Formula  Space group  Case  Functional  Remark  Result  experiment
VNbO4  Imm2  (100) surface, 8.0 Å film  DFT-PBE  -  workfunction 4.3 eV  -
MgCuP  Pnma, #62  neutral vacant Mg site (VMg), 24-atom supercell  r2SCAN+rVV10  -  theoretical maximum bandgap in the neighbourhood of the Fermi energy 0.392 eV; theoretical highest occupied to lowest unoccupied eigenvalue gap 0.000 eV  -
HfPt₂S₆  C2/m, #12  sheet, layer count 1  PBE+D3(BJ)  -  cleavage energy E_cl 0.5 J m-2  -
Cd₂HgS₂Te  P3m1, #156  (112̄0) face, t_film = 4.3 Å  DFT-PBEsol  -  electron affinity (EA) 3.9 eV  -
HfTaNbC₃  Imm2, #44  (010) face, t_film = 4.5 Å  DFT-PBEsol  -  average nearest-neighbour interatomic distance 2.159 Å; height difference between the highest and lowest nuclei in the film 2.308 Å; min. internuclear distance 2.105 Å  -
AlPO₄  I4̄, #82  Si dopant on an Al site (SiAl), -1.5% equibiaxial strain parallel to (001), Si doping level 12.5%  DFT-PBEsol  -  lattice constant a 4.961 Å; c 7.429 Å; doped-site bond distance d_avg, averaged over the 4 nearest neighbours 1.640 Å; change in average atomic volume -0.377 %  -
IrNiGe₂  Pmn2₁, #31  (100) face, t_film = 5.4 Å  DFT-PBE  -  average DOS within approximately ±0.2 eV of the Fermi level 0.503 states/eV per atom  -
ScGe  Cmcm, #63  (110) face, t_film = 11.1 Å  PET-OMat-S (machine-learned potential)  -  surface formation energy 1.5 J m-2  -
SnGe₂O₆  C2, #5  -  PBE+D2  doubtful: it includes the strain energy of another functional's geometry  formation energy -1.5 eV atom⁻¹  -
orthorhombic PdSe₂  -  -  DFT-PBE  -  theoretical band gap 0.0 eV  band gap 0.5 eV (layered pentagonal, optical transmission and reflection)
CaCd₂P₂  P3̄m1, #164  (112̄0) face, t_film = 8.5 Å  DFT-HSE06  -  electron affinity (EA) 3.3 eV  -
BaRu₂P₂  I4/mmm, #139  (101) face, t_film = 3.8 Å  DFT-PBEsol  -  average nearest-neighbour interatomic distance 2.468 Å; height difference between the highest and lowest nuclei in the film 2.542 Å; min. internuclear distance 2.239 Å  -
Zn3WN4  Pmn21  -  DFT-PBEsol  -  m_e* 0.79 m_e  -
Ti₂InC MAX phase  -  (112̄0) face, t_film = 7.8 Å  DFT-PBE  -  surface formation energy 2.2 J m-2  -
TlBiSeTe  R3m, #160  -  GLLB-SC  -  m_e* 0.14 m_e  -
Ga2TeS  P-6m2  Zn substituting for Ga (next to 1 Ga and 3 Te), under +1.5% of biaxial strain in the (0001) plane (on the ordered crystal's own axes), 25% Zn  PBE+D3(BJ)  -  lattice constant a 3.907 Å; c 15.64 Å; doped-site bond distance d_avg, averaged over the 4 nearest neighbours 2.544 Å; change in average atomic volume -1.192 %  -
TiNbO₄  Cmmm, #65  (100) face, t_film = 6.6 Å  DFT-PBEsol  -  average DOS within approximately ±0.2 eV of the Fermi level 0.441 states/eV per atom  -
ScAlN₂  P3m1, #156  -  DFT-PBEsol  -  lattice constant a 3.327 Å; c 5.118 Å; density 3.383 g/cc; average nearest-neighbour interatomic distance 1.940 Å; min. internuclear distance 1.882 Å  -
Ge₂SbGaTe₅  P3m1, #156  neutral vacant Ge site (VGe) (site 2 of 2), 36-atom supercell  rev-vdW-DF2  -  avg. 1NN radial relaxation around the defect (+ outward, − inward) -0.059 Å; max. displacement of host atoms 0.368 Å  -
VCl₃  R3̄, #148  sheet, N = 2 layers  r2SCAN+rVV10  -  electron affinity (EA) 6.0 eV  -
CsCl-type CsI  Pm-3m  (110) surface, 6.6 Å film  MACE-MPA-0 (machine-learned potential)  -  surface formation energy 0.1 J m-2  -
In3GaSe4  Pm  sheet, 2 layers  r2SCAN+D3(BJ)  doubtful  electron affinity (EA) 4.3 eV  -
Zr₂AlC MAX phase  P6₃/mmc, #194  N dopant on a C site (NC), 1 in every 8 substituted  DFT-r2SCAN  -  average DOS within approximately ±0.4 eV of the Fermi level 0.334 states/eV per atom  -
CuSi₂P₃  P3m1, #156  Ge dopant on a P site (GeP) (next to 4 Si), 1 in every 12 substituted  PBE+D3  doubtful: it includes the strain energy of another functional's geometry  substitution energy E_sub -0.1 eV  -